Simulation summary

## Eu2Rh5Si4 (Fmmm)
PBE+U results
E_f: -0.86 eV atom⁻¹

## As5GaIn5P (Cm)
r2SCAN results
remark: doubtful: it includes the strain energy of another functional's geometry
E_f: -0.38 eV atom⁻¹

## ReSSe (P-6m2)
PET-OMat-S (machine-learned potential) results
remark: doubtful: it includes the strain energy of another functional's geometry
E_f: -0.16 eV atom⁻¹

## MoNbSi6V (P2)
PBE results
E_f: -0.49 eV atom⁻¹

## IrSi8Ti4W3 (Pm), +2% uniaxial strain along [010]
r2SCAN results
electronic density of states near the Fermi level (within about 0.4 eV): 0.567 states/eV per atom
ΔE vs. the undeformed cell: 1.910 meV/atom
tension-positive uniaxial stress: 2.135 GPa

## ordered Cs0.75Rb1.25O (Cm), Cm order with 42% unlike pairs
PBEsol results
energy relative to the Cm ordering with 58% unlike pairs: 0.537 meV/atom

## monoclinic lithium zirconate (C2/c), -1% biaxial strain in the (001) plane
RPBE results
electron band mass: 0.76 mₑ

## ordered HgSe0.5Te0.5 (P-4m2)
revTPSS results
average volume per atom: 32.8 Å³/atom

## alpha-tungsten monoboride (I41/amd)
r2SCAN results
average volume per atom: 10.4 Å³/atom
measured: volume = 10.27 Å³/atom (diffraction)

## GaSbSe2Te (R3m)
PET-OMat-S+D3(BJ) (machine-learned potential) results
average volume per atom: 25.2 Å³/atom

## Cs2CuF6Fe (P-3m1)
PBE+U results
largest local spin magnetic moment μ_spin: 4.330 μB

## GaAlAsSb (P3m1)
HSE06@PBE results
theoretical Eg: 0.89 eV

## AsSe4V (P-6m2)
PBE+D3(BJ) results
net magnetic moment μ: 0.16 μ_B/atom

## AgNaTe (P4/nmm)
PET-OMAD-S (machine-learned potential) results
average volume per atom: 24.9 Å³/atom

## ordered Zr0.5Ti0.5N (P4/mmm), +0.75% biaxial strain in the (100) plane
MACE-MPA-0 (machine-learned potential) results
ΔE vs. the undeformed cell: 1.701 meV/atom
mean in-plane normal stress in the tension-positive convention: 3.249 GPa

## ordered PbS0.25Se0.75 (Imma)
r2SCAN results
E_f: -0.69 eV atom⁻¹

## B1 lanthanum nitride
PET-OMat-S (machine-learned potential) results
average volume per atom: 18.7 Å³/atom
measured: volume = 18.50 Å³/atom (diffraction)

## ZrWS4 (P2/m)
optB88-vdW results
remark: doubtful: it includes the strain energy of another functional's geometry
E_f: -1.26 eV atom⁻¹

## alpha-quartz silica, -3% biaxial strain in the (0001) plane
PBEsol results
ΔE vs. the undeformed cell: 6.496 meV/atom
mean in-plane normal stress in the tension-positive convention: -2.711 GPa

## cubic cesium lead fluoride, +2% biaxial strain in the (001) plane
LDA results
average volume per atom: 21.6 Å³/atom
measured: unstrained CsPbF3 (Pm-3m): volume = 21.77 Å³/atom (diffraction)

## Ba2NbO6Sc (P4/mmm)
PW91 results
theoretical Eg: 0.61 eV

## ordered Ta0.5Nb0.5Ni3 (Pmm2), +1.5% biaxial strain in the (100) plane, other dimensions held
PBE results
average nearest-neighbor distance: 2.575 Å
smallest first-neighbour distance of tantalum: 2.599 Å
distance from Ta to its farthest first-shell neighbor: 2.679 Å

## Al3PAs2 (P3m1), +1.5% biaxial strain in the (0001) plane
SevenNet-l3i5 (machine-learned potential) results
ΔE vs. the undeformed cell: 4.705 meV/atom
mean in-plane normal stress in the tension-positive convention: 2.184 GPa

## NbSe2, sheet
PBEsol results
remark: without LO-TO splitting
highest optical phonon frequency at Γ: 295 cm⁻¹

## TiW (Cmmm)
MACE-MPA-0 (machine-learned potential) results
average volume per atom: 16.1 Å³/atom

## zinc-blende CuCl (F-43m), started as R3m
r2SCAN results
remark: doubtful: it includes the strain energy of another functional's geometry
relative energy vs. the wurtzite polymorph: -0.86 meV/atom

## ordered In0.5Ga0.5AlSe3 (Cm)
vdW-DF-cx results
electron band mass: 0.15 mₑ

## ordered Hf0.75Ti0.25N (P21/m), +2.4% biaxial strain in the (100) plane
PBE results
theoretical Eg: 0.00 eV

## Ba2O9SrTi3 (Pmm2)
PBE0 results
theoretical minimum direct band gap: 4.554 eV

## Hg2PbS2Se (I-4m2)
rSCAN results
remark: doubtful: it includes the strain energy of another functional's geometry
E_f: -0.31 eV atom⁻¹

## θ-Al2O3 (C2/m), -2% uniaxial strain along [001]
PBE results
hole effective mass (harmonic mean over directions): 4.000 mₑ
ΔE vs. the undeformed cell: 3.393 meV/atom
tension-positive uniaxial stress: -5.590 GPa

## bismuth phosphate (I41/amd)
PBE0+D3(BJ)-ATM results
theoretical Eg: 6.46 eV
measured: BiPO4 (P21/c): optical gap = 3.8 eV (from a Tauc plot for an indirect gap, at an unstated temperature, by diffuse reflectance, on a powder)